Q: What does r2SCAN+rVV10 give for Nb2OTe2 [P21/m]?
A: The calculated E$_{gap}$ is 0.0 eV.

Task: estimate the AFQMC on cohesion (against r2SCAN) result for TeSeO4 [Ima2].
Answer: AFQMC correction to E$_{coh}$ -0.04 eV atom⁻¹

Task: estimate the r²SCAN result for YCu$_2$O$_4$ [C2/c, #15].
Answer: largest atomic magnetic moment 0.57 μ_B, saturation magnetisation μ_0M_s 0.00 T and energy change from FM to the most stable non-FM ordering -4 meV per magnetic atom

Q: What does r²SCAN give for ReN$_2$ [Pa$\bar{3}$, #205]?
A: The net spin moment is 0.0 Bohr magnetons per atom.

Task: estimate the HSE result for Te15O32F24 [P1].
Answer: formation energy per atom -1.3 eV atom⁻¹

Q: What does r²SCAN give for Mn$_4$Si$_3$ [R$\bar{3}$, #148]?
A: The ρ$_{calc}$ is 5.77 g/cm3, the formation energy with respect to competing phases is 75 meV per atom, the E$_{coh}$ is 4.13 eV atom⁻¹ and the density of states at the Fermi level is 0.25 per eV per atom.

Q: What does r²SCAN give for Ta$_3$Mo$_3$C [P4/mmm, #123]?
A: The cell volume per atom is 15 A^3/atom.

Task: estimate the r2SCAN+U result for CuCo$_3$O$_4$ [I4/mmm, #139].
Answer: cell volume per atom 10 A^3/atom

Q: What does GGA-PBEsol give for a (10$\bar{1}$) slab of Zr$_4$V$_3$CrAs$_4$ [Pm, #6]?
A: The surface energy γ is 2.0 J/m^2.

Task: estimate the r2SCAN+rVV10 result for ordered Cr$_2$Se$_{1.5}$S$_{1.5}$ [Cmc2$_1$, #36].
Answer: largest atomic magnetic moment 2.75 μ_B, saturation magnetisation μ_0M_s 0.00 T and energy change from FM to the most stable non-FM ordering -17 meV per magnetic atom

Task: estimate the r2SCAN+U+rVV10 result for AuCr$_2$SbO$_4$ [P3, #143].
Answer: cell volume per atom 14 A^3/atom

Task: estimate the the RPA on a second structure type (on r2SCAN's orbitals) result for NaSrSb [F-43m] (type: ZrBeSi).
Answer: relative energy of the ZrBeSi-type phase in the random-phase approximation 15 meV per atom

Q: What does the learned potential PET-MAD, at its own relaxed structure and not DFT's give for Y$_2$TeO$_6$ [P2$_1$2$_1$2$_1$, #19]?
A: The MLIP-relaxed volume is 13.24 A^3/atom, the E$_f$ (MLIP energies, MLIP-relaxed geometries) is -2.776 eV atom⁻¹ and the energy relative to competing phases from a machine-learning potential at its own optimized geometries is -121 meV per atom.
In experiments on it, the volume is 13.08 Å³/atom (293 K, diffraction).

Task: estimate the r²SCAN result for Cs4OI2 [I4/mmm].
Answer: cell volume per atom 47 A^3/atom

Task: estimate the r²SCAN result for Ta$_8$Mn$_7$In$_5$ [Pmmm, #47].
Answer: formation energy per atom -0.1 eV atom⁻¹

Task: estimate the r²SCAN result for Zr$_2$Ti$_6$CrMn$_6$Fe$_9$ [R$\bar{3}$m, #166].
Answer: formation energy per atom -0.2 eV atom⁻¹